Computed values

Within r2SCAN meta-GGA, Al2GaN3 (space group Immm) (remark: without LO-TO splitting) is found to have a top zone-centre optical mode of 674 cm⁻¹. tetragonal MgIn₂GeN₄ (space group #82) was studied in DFT (PBEsol) (remark: without LO-TO splitting), where its top zone-centre optical mode equals 676 cm⁻¹. Within DFT (PBEsol), trigonal TiSi₂C₃ (space group #156) (remark: without LO-TO splitting) is found to have a top zone-centre optical mode of 816 cm⁻¹. Within DFT-LDA, hcp Ru (space group P63/mmc) (at 9 GPa) (remark: without LO-TO splitting) is found to have a top zone-centre optical mode of 286 cm⁻¹. Within PET-OMAD-S (machine-learned potential), zinc-blende CdSe (remark: without LO-TO splitting) is found to have a top zone-centre optical mode of 167 cm⁻¹. In experiments on it, the zone-centre TO phonon is 169 cm⁻¹ (zincblende, 300 K). Within DFT (PBEsol), beta-PbO₂ (remark: without LO-TO splitting) is found to have a top zone-centre optical mode of 615 cm⁻¹. Experiment gives PbO2 (P42/mnm) a highest zone-centre phonon of 653 cm⁻¹ (Raman). C15 Laves phase BaPt₂ was studied in PET-OMAD-S (machine-learned potential) (remark: without LO-TO splitting), where its top zone-centre optical mode equals 169 cm⁻¹. tetragonal RuIrGeTi (space group #99) was studied in MACE-MPA-0 (machine-learned potential) (remark: without LO-TO splitting), where its top zone-centre optical mode equals 260 cm⁻¹. Within PET-OMAD-S (machine-learned potential), tetragonal GeSiC₂ (space group #115) (remark: without LO-TO splitting) is found to have a top zone-centre optical mode of 778 cm⁻¹. Within DFT (PBEsol), rock-salt ScAs (+2.4% biaxial strain in the (001) plane, other dimensions held) (remark: without LO-TO splitting) is found to have a top zone-centre optical mode of 248 cm⁻¹. zinc-blende ZnSe (space group F-43m) (at 2 GPa) was studied in DFT (PBEsol) (remark: without LO-TO splitting), where its top zone-centre optical mode equals 220 cm⁻¹. In the lab, ZnSe (zincblende, F-43m) at ambient pressure shows a highest zone-centre phonon of 207 cm⁻¹ (Raman scattering). Within r2SCAN meta-GGA, L12 ScAl₃ (at 5 GPa) (remark: without LO-TO splitting) is found to have a top zone-centre optical mode of 371 cm⁻¹.